First-principles data

compound  case  method  volume per atom [Å³ per atom]  experiment
delta′-niobium(III) nitride  (0001) plane strained biaxially by +2.4%  PBEsol  10.8  unstrained NbN (P63/mmc): volume 10.55 Å³/atom (diffraction)